{"compound": "KOH", "space_group": "P2_1/c", "method": "r2SCANh", "calculated electronic band gap [eV]": 5.4}
{"compound": "sulvanite (Cu3VS4)", "method": "r2SCANh", "remark": "without LO-TO splitting", "highest phonon wavenumber at q = 0 (without LO–TO splitting) [cm^-1]": 461}
{"compound": "tetragonal ZrAl3", "method": "MS2", "V/N [Å^3/atom]": 17, "measured": "volume = 17.34 Å³/atom (diffraction)"}
{"compound": "orthorhombic PdSe2", "method": "LAK", "formation energy [eV/atom]": -0.3}
{"compound": "cubic vacancy-ordered double perovskite Rb2TeI6", "system": "based on the r²SCAN-rVV10 crystal structure", "method": "G0W0 from r2SCAN", "calculated electronic band gap [eV]": 2.2, "measured": "Rb2TeI6 (P4/mnc): optical gap = 1.43 eV (optical)"}
{"compound": "Na2Ti2As2O", "space_group": "I4/mmm", "method": "r2SCAN meta-GGA", "spin moment per Ti atom [μB]": 0.48}
{"compound": "Na2CdSnS4", "space_group": "C2", "system": "based on the r²SCAN-rVV10 crystal structure", "method": "G0W0 from r2SCAN, plus r2SCAN's shift by spin-orbit coupling", "calculated Eg^dir [eV]": 3.59}
{"compound": "PrAlO3", "space_group": "R-3c", "method": "DFT-LDA", "remark": "of the electrons alone, at long wavelengths", "refr. index": 2.16, "optical birefringence": 0.0223}
{"compound": "CdCl2-type NiI2", "method": "PBE+D3", "remark": "of the electrons alone, at long wavelengths", "refr. index": 3.64, "optical birefringence": 0.146}
{"compound": "Mo2S3", "space_group": "P2_1/m", "method": "r2SCAN+D4", "V/N [Å^3/atom]": 16, "measured": "volume = 16.48 Å³/atom (diffraction)"}
{"compound": "BaGd2CuO5", "space_group": "Pnma", "method": "revPBE+D3", "spin moment per Gd atom [μB]": 6.80, "spin moment per Cu atom [μB]": 0.54}
{"compound": "cubic CdF2", "method": "MACE-MPA-0 (a learned potential that was trained on PBE), at its own relaxed structure and not DFT's", "V/N [Å^3/atom]": 14, "measured": "volume = 13.03 Å³/atom (diffraction)"}
{"compound": "zircon-type EuVO4", "method": "BLYP", "spin moment per Eu atom [μB]": 6.03}
{"compound": "Pb2O3", "space_group": "P2_1/c", "method": "r2SCAN meta-GGA", "cohesive energy [eV/atom]": 3.90}
{"compound": "cubic perovskite KMnF3", "space_group": "Pm-3m", "method": "revTPSS", "formation energy [eV/atom]": -2.5}
{"compound": "antiferroelectric orthorhombic PbHfO3", "method": "AM05", "shear modulus (isotropic average) [GPa]": 74.7, "aggregate Young's modulus [GPa]": 188, "Poisson's ratio (polycrystalline average)": 0.259, "elastic tensor component C11 [GPa]": 191, "elastic tensor component C12 [GPa]": 90.2, "elastic tensor component C13 [GPa]": 58.3}